First-principles data

| crystal | symmetry | case | theory | remark | net magnetization [μB/atom] | measured |
|---|---|---|---|---|---|---|
| FeCo2Pb | Fm-3m | on the lattice of FeCo2Ge | PBEsol | - | 1.19 | - |
| LaMnSbO6 | No. 149 | - | HSE06 | - | 0.33 | - |
| Pd3FeAg2 | P4/mmm | - | HSE06 | - | 0.69 | - |
| cubic perovskite SrFeO3 | No. 221 | - | r2SCAN+rVV10 | - | 0.76 | saturation moment per atom 0.7 μB (in a saturating field, 4 K, pulsed-field magnetization along [111]) |
| intermetallic TaWCo4 | No. 65 | - | AM05+SOC | - | 0.32 | - |
| intermetallic Mn2CoZn | No. 99 | at 2.5 GPa | HSE06 | - | 2.51 | - |
| K2NiF4-type Sr2MnO4 | - | +2.4% biaxial strain in the (100) plane | r²SCAN | not the ground state | 0.43 | - |
| rutile-type CrO2 | - | - | vdW-DF-C09 | not the ground state | 0.00 | saturation moment per atom 0.667 μB (rutile) |
| vanadium selenide (VSe2) | No. 186 | - | LDA | - | 0.12 | - |
| Li3CeBi2 | P-3m1 | +1.5% biaxial strain in the (10-10) plane | HISS | - | 0.17 | - |
| Ti2CuIn | P4/mmm | - | PBEsol | doubtful | 0.11 | - |
| intermetallic TiAu2 | No. 139 | +2.4% biaxial strain in the (100) plane, other dimensions held | mBEEF | - | 0.21 | - |
| YCo4Ga | F-43m | -1% uniaxial strain along [001] | SCAN | - | 1.04 | unstrained YCo4Ga (alloy, P6/mmm): saturation moment per atom 0.7167 μB (4 K, magnetisation to 9 T) |
| cerium zirconium palladium antimonide (CeZrPd2Sb2) | No. 12 | - | PBEsol | - | 0.00 | - |
| Y2RuCo3 | R-3m | - | HISS | - | 0.81 | - |
| osmium indium oxide (OsInO4) | No. 14 | - | HSE06 | - | 0.17 | - |